| Formula | Symmetry | System | measured | Theory | Remark | Calculated energy gap [eV] |
|---|---|---|---|---|---|---|
| HfMo2O8 | P63/m, #176 | - | - | HSE06 | - | 5.08 |
| CsB3H | I4/mmm | - | - | HSE06 | - | 1.12 |
| ordered Mg0.25Cd0.75S | Pmn21, #31 | start: r²SCAN | - | GW (G0W0@r²SCAN) | - | 3.20 |
| K3Zn3As2P | Cmcm, #63 | - | - | r2SCAN | - | 1.02 |
| Mg5PtV12O36 | P-1, #2 | - | - | HSE06 | - | 2.10 |
| Sr3SiN3 | R-3, #148 | - | - | r2SCAN | - | 0.28 |
| NaSr4SiS4 | C2, #5 | - | - | r2SCAN | - | 1.22 |
| Nb11FeSi24 | C222, #21 | - | - | r2SCAN | - | 0.00 |
| SrLaGa3O7 | Cmm2, #35 | - | - | HSE06 | - | 5.04 |
| Mg7W3Mo3(OH)2N12 | P3m1, #156 | - | - | r²SCAN+rVV10 | - | 0.55 |
| RhTaO4 | P-421m | - | - | r2SCAN | - | 0.81 |
| P2Te3 | P21/c, #14 | - | - | r²SCAN+rVV10 | - | 1.10 |
| Heusler Co2TiAl | Fm-3m, #225 | - | - | r2SCAN | - | 0.00 |
| Na7Pr16CuGeRu7O48 | P-1, #2 | - | - | HSE06 | 4f levels left out | 1.67 |
| SrCa2SnTe4 | P4/mmm, #123 | - | - | r²SCAN+rVV10 | - | 0.65 |
| Sr3La(BO3)3 | R-3, #148 | - | - | HSE06 | - | 5.56 |
| Sr3B3N4SCl | Cmc21, #36 | - | - | r²SCAN+rVV10 | - | 0.00 |
| Na3Li8CuAl12O24 | P1, #1 | - | - | HSE06 | - | 3.29 |
| LiMnO4 | Cmcm, #63 | - | - | HSE06 | - | 2.64 |
| Cs2ZrW3O12 | P4332, #212 | - | CsZr0.5W1.5O6 (alloy, Fd-3m): band gap 3.5 eV (diffuse reflectance) | HSE06 | - | 4.48 |
| Zr34Mo2O37 | Amm2 | - | - | r2SCAN | - | 0.00 |
| HgInGaSnP4 | I-4, #82 | - | - | DD-RSH-CAM with spin-orbit coupling | - | 1.17 |
| Ta4Ni2Pt3 | I4/mmm | - | - | r2SCAN | - | 0.00 |
| Cs2GeSb2 | Ibam, #72 | - | - | DD-r²SCANH with spin-orbit coupling | - | 1.39 |
| BaSrSF2 | P3m1, #156 | - | - | r2SCAN | - | 3.18 |
| K2TiS3 | C2/c, #15 | - | - | HSE06 | - | 2.13 |
| HfSn3O8 | P2 | - | - | DD-RSH-CAM with spin-orbit coupling | - | 5.40 |
| PdPt3Sc4O14 | C2/m, #12 | - | - | r2SCAN | - | 1.10 |
| Ca3BN3 | P4/mmm, #123 | - | - | HSE06 | - | 1.33 |
| BaNbF7 | Pa-3, #205 | - | - | HSE06 | - | 7.15 |
| TlGa3N4 | I-42m, #121 | - | - | HSE06 | - | 1.50 |
| Sr3Ta2O8 | C2/c | - | - | G0W0 with spin-orbit coupling | - | 6.22 |